crystal & space group & system & experiment & functional & remark & result \\
\hline
TeSe & P4/mmm & - & - & WC & - & bulk modulus 50 GPa \\
Hf$_{2}$Ag & I4/mmm & - & - & DFT (PBE) & doubtful: it includes the strain energy of another functional's geometry & energy of formation -0.1 eV per atom \\
C11b niobium disilicide & - & (0 0 1) surface plane, film 4.1 angstroms in thickness & - & DFT (PBEsol) & - & surface energy 2.1 J/m² \\
theta-Al$_{2}$Cu & I4/mcm & - & volume = 14.96 Å³/atom (diffraction) & DFT (PBEsol) & - & volume 15 Å³ per atom \\
ordered Sn$_{0.25}$Si$_{0.25}$Ge$_{0.5}$ & P$\bar{4}$m2 & As$_\text{Ge}$, 1 in every 16 substituted & - & SevenNet-0 (machine-learned potential) & - & substitution energy 0.0 eV \\
Li$_{2}$AgSn & F$\bar{4}$3m & Au$_\text{Ag}$, 1 in every 8 substituted & - & SevenNet-l3i5 (machine-learned potential) & - & substitution energy -0.7 eV \\
KSrCO3F & P-6m2 & N substituting for O, 1 in 18 & - & DFT (PBEsol) & - & lattice constant a 5.243 Å; lattice constant c 4.681 Å; mean distance from the doped site to its nearest neighbour 1.311 Å; change in volume per atom 0.576 % \\
AlInGa₄N₆ & #35 & - & - & r2SCAN meta-GGA & doubtful & hole mass (harmonic mean over directions) 0.970 m_e \\